{"formula": "cubic Ra2InRuO6", "sg": "Fm-3m, #225", "xc": "r²SCAN shifted to the HSE06 gap", "direct optical absorption coefficient α at λ = 589 nm [per μm]": 0.00, "theoretical maximum power conversion efficiency of a 0.5 μm thick solar cell from direct absorption [%]": 8.5}
{"formula": "monoclinic Sr2YZrAs4", "sg": "P2/m, #10", "xc": "r²SCAN+rVV10", "remark": "metallic, and in good metals electrons carry most of the heat", "bulk-to-shear modulus ratio": 1.85, "longitudinal speed of sound [km s⁻¹]": 4.70, "sound velocity vT (shear mode) [km s⁻¹]": 2.63, "Debye velocity [km s⁻¹]": 2.93, "Debye characteristic temperature [K]": 294, "minimum phonon thermal conductivity [W m-1 K-1]": 0.63}
{"formula": "monoclinic Y2Ag3MgSe6", "sg": "C2/m, #12", "xc": "r²SCAN", "maximum ρλ over the transport axes [×10⁻¹⁶ Ω m²]": 168}
{"formula": "LaScIn2", "sg": "Fm-3m", "xc": "r²SCAN", "mean atomic volume [Å3/atom]": 26.8}
{"formula": "rhombohedral La2TeI2", "sg": "R-3m, #166", "xc": "r²SCAN+rVV10", "unscreened free-carrier plasma energy ħω_p [eV]": 2.71, "minimum unscreened plasma energy over polarizations [eV]": 0.22, "lowest bulk plasmon energy [eV]": 10.48, "localised surface plasmon Q factor (−ε1/ε2) for 633 nm light": 0.05, "solar energy absorption of an opaque layer [%]": 64, "visible light transmittance of a 10 nm film [%]": 68}
{"formula": "SrMnInBr5", "sg": "C2/c", "xc": "r²SCAN+U+rVV10", "formation energy from the elements [eV/atom]": -1.48}
{"formula": "C10H14MnO12", "sg": "C2/c", "xc": "r²SCAN+U+rVV10", "occupation n_2p per O atom": 4.7, "occupied O 2p band centre relative to the VBM [eV]": -5.01}
{"formula": "cubic SnSe2 (tin diselenide)", "sg": "Fd-3m, #227", "xc": "r²SCAN+rVV10", "average Sn Bader charge [e]": 1.38, "average Se Bader charge [e]": -0.69}
{"formula": "Cd2SbBr", "sg": "I-42d", "xc": "r²SCAN+rVV10 shifted to the HSE06 gap", "no(589 nm)": 2.92, "refractive index along the c axis at 589 nm": 3.28}
{"formula": "monoclinic CuSe2Cl", "sg": "P21/c, #14", "measured": "band gap = 1.45 eV, optical gap = 1.6 eV (single crystal, 298 K, spectral reflectance)", "xc": "HSE", "theoretical minimum vertical gap between the valence and conduction bands [eV]": 1.65, "theoretical energy gap including spin-orbit interaction [eV]": 1.53}
{"formula": "MoBr2Cl", "sg": "Pmmn", "xc": "r²SCAN+U+rVV10", "density-of-states mass of conduction electrons [m0]": 4.0, "CB effective density of states at 300 K [cm⁻³]": 2e+20, "energy separation to the next conduction band of the same spin [eV]": 0.00, "effective mass of holes [m0]": 4.4, "density of states effective mass of holes [m0]": 3.8, "NV (300 K) [cm⁻³]": 1.9e+20}
{"formula": "tetragonal Y5ZrCu4", "sg": "P4/mmm, #123", "xc": "r²SCAN", "density of electronic states at εF [per eV per atom]": 0.64}
{"formula": "cubic ordered Ba0.25Ca0.75", "sg": "Pm-3m, #221", "xc": "r²SCAN", "Vzz(Ba) [×10²¹ V/m²]": 0.00, "Vzz(Ca) [×10²¹ V/m²]": -0.53, "EFG asymmetry (Ca)": 0.00, "modulus of the calcium nuclear quadrupole coupling e²Qq/h [MHz]": 0.520, "highest-frequency Ca NQR line [MHz]": 0.111}
{"formula": "tetragonal Sc5Mg2RhPt2", "sg": "P4/mbm, #127", "xc": "r²SCAN", "theoretical electronic band gap [eV]": 0.00}
{"formula": "orthorhombic LaMgInTe3", "sg": "Cmcm, #63", "xc": "HSE", "theoretical electronic band gap [eV]": 1.71}
{"formula": "hexagonal CaY2Ag6", "sg": "P6/mmm, #191", "xc": "r²SCAN", "R(450 nm) [%]": 60, "R(550 nm) [%]": 69, "R(633 nm) [%]": 73, "R(650 nm) [%]": 73}
{"formula": "cubic Cs2ThBr6", "sg": "Fm-3m, #225", "xc": "r²SCAN+rVV10", "occupied Br 4p band centre relative to the VBM [eV]": -1.06}
{"formula": "monoclinic Y4GaTe3", "sg": "P2/c, #13", "xc": "r²SCAN+rVV10", "occupation n_4d per Y atom": 2.1, "DOS-weighted average of E − EF over occupied Y 4d states [eV]": -2.87, "occupation n_4s per Ga atom": 1.2, "DOS-weighted average of E − EF over occupied Ga 4s states [eV]": -6.13, "occupation n_4p per Ga atom": 2.7, "DOS-weighted average of E − EF over occupied Ga 4p states [eV]": -1.26}
{"formula": "monoclinic Y6BiP2Se3", "sg": "C2/m, #12", "xc": "r²SCAN+rVV10", "average interband contribution to Im(ε) in the 800–2500 nm range": 16}
{"formula": "monoclinic V8Cr2Mn", "sg": "C2/m, #12", "xc": "r²SCAN", "V 3d contribution to N(EF) in states per eV per V atom": 0.80, "Cr 3d contribution to N(EF) in states per eV per Cr atom": 0.62, "Mn 3d contribution to N(EF) in states per eV per Mn atom": 0.46}
{"formula": "MgPd9In2", "sg": "P4/mmm", "xc": "r²SCAN", "R(450 nm) [%]": 61, "R(550 nm) [%]": 65, "R(633 nm) [%]": 64, "R(650 nm) [%]": 63}
{"formula": "monoclinic RbKAsH", "sg": "Cm, #8", "xc": "HSE", "theoretical electronic band gap [eV]": 1.80}
{"formula": "cubic Sc3InS", "sg": "Pm-3m, #221", "xc": "r²SCAN", "unscreened free-carrier plasma energy ħω_p [eV]": 2.87, "lowest bulk plasmon energy [eV]": 8.35, "localised surface plasmon Q factor (−ε1/ε2) for 633 nm light": 0.02, "solar energy absorption of an opaque layer [%]": 48, "visible light transmittance of a 10 nm film [%]": 21, "average interband contribution to Im(ε) in the 800–2500 nm range": 16}
{"formula": "monoclinic La8Co3Ni2", "sg": "C2/m, #12", "xc": "r²SCAN", "magnetic moment per atom [μB/atom]": 0.00}
{"formula": "monoclinic Hf4BTe5", "sg": "C2/m, #12", "xc": "r²SCAN+rVV10", "maximum ρλ over the transport axes [×10⁻¹⁶ Ω m²]": 77.6}
{"formula": "monoclinic CoPd2Se4", "sg": "C2/m, #12", "xc": "r²SCAN", "closest Co–Se contact distance [Å]": 2.40, "closest Pd–Se contact distance [Å]": 2.52}
{"formula": "orthorhombic Zr2RhIrGe2", "sg": "Pmc21, #26", "xc": "r²SCAN", "Vzz(Rh) [×10²¹ V/m²]": -3.18, "EFG asymmetry (Rh)": 0.63}
{"formula": "rhombohedral Bi2GeSe4", "sg": "R3m, #160", "xc": "r²SCAN+rVV10", "bulk-to-shear modulus ratio": 1.60, "longitudinal speed of sound [km s⁻¹]": 3.02, "sound velocity vT (shear mode) [km s⁻¹]": 1.76, "Debye velocity [km s⁻¹]": 1.96, "Debye characteristic temperature [K]": 193, "minimum phonon thermal conductivity [W m-1 K-1]": 0.40}
{"formula": "monoclinic La6MgRu2", "sg": "C2/m, #12", "xc": "r²SCAN", "single-crystal elastic constant C44 [GPa]": 20.3, "single-crystal elastic constant C55 [GPa]": 19.9, "single-crystal elastic constant C66 [GPa]": 24.1, "single-crystal elastic constant C15 [GPa]": 5.3, "single-crystal elastic constant C25 [GPa]": -4.4, "single-crystal elastic constant C35 [GPa]": -1.3}
{"formula": "orthorhombic CrSO4", "sg": "Cmcm, #63", "xc": "r²SCAN+U", "occupation n_3d per Cr atom": 4.3, "occupied Cr 3d band centre relative to the VBM [eV]": -1.93, "occupation n_3p per S atom": 1.2, "occupied S 3p band centre relative to the VBM [eV]": -9.32, "occupation n_2p per O atom": 4.7, "occupied O 2p band centre relative to the VBM [eV]": -5.87}
{"formula": "tetragonal Ba12Sr3Mg", "sg": "P4/mmm, #123", "xc": "r²SCAN", "local magnetic moment on Mg [μ_B]": -0.09}
{"formula": "monoclinic PbC10N2H8Br2", "sg": "C2/m, #12", "xc": "r²SCAN+rVV10 shifted to the HSE06 gap", "n at 589 nm along the indicatrix axis 29° from the crystallographic c axis": 1.80, "refractive index n along [010] at λ = 589 nm": 2.07, "RI at 589 nm (vibration direction 22° from a)": 2.09}